With GFN1-xTB (tight binding), we obtain for PbSi₄Ge₅ (space group I4̄m2, no. 119) (under biaxial strain of -1% in the (001) plane) (remark: doubtful: the gap is so narrow that the bands may be crossed or inverted) a calculated smallest direct gap of 0.163 eV. With DFT (PBEsol), we obtain for Mn₂AlSb (space group P2₁, no. 4) (uniaxially strained by +2% along [001], zero transverse strain) a magnetic moment of 1.1 μB per atom. With vdW-DF-C09, we obtain for SnGe2SiO8 (space group Imm2) a calculated band gap of 1.7 eV. Experimentally, H2PbFe2As2O10 (C2/m) has a = 9.066, b = 6.286, c = 7.564 Å (X-ray structure refinement, on the paper's own axes). Experimentally, H2PbFe2As2O10 (carminite, Cccm) has a density of 5.46 g/cm³ (X-ray cell). With DFT (PBE), we obtain for H₂PbFe₂As₂O₁₀ (space group C2/m, no. 12) (non-spin-polarized) a lattice constant a of 9.147 Å, a lattice constant b of 6.057 Å, a lattice constant c of 7.631 Å, a density of 5.468 g/cm³ and a mean distance to the nearest neighbour of 1.616 Å. Calculations on NbTi₃O₈ (space group P2/m, no. 10) (under biaxial strain of -1% in the (010) plane) with vdW-DF-cx (remark: doubtful) yield a density of states within about 0.4 eV of the Fermi level of 0.326 states/eV per atom. Calculations on InGaAlP₃ (space group P3m1, no. 156) with optB88-vdW yield an electron effective mass of 0.11 electron masses. Experimentally, unstrained CuI (F-43m) has a band gap of 3.0 eV. With DFT-LDA, we obtain for wurtzite CuI (under uniaxial strain of +1% in the [0001] direction) a calculated band gap of 1.6 eV. Calculations on MgZnGe2O6 (space group R3) with DFT (PBEsol) yield a volume of 10 Å³ per atom.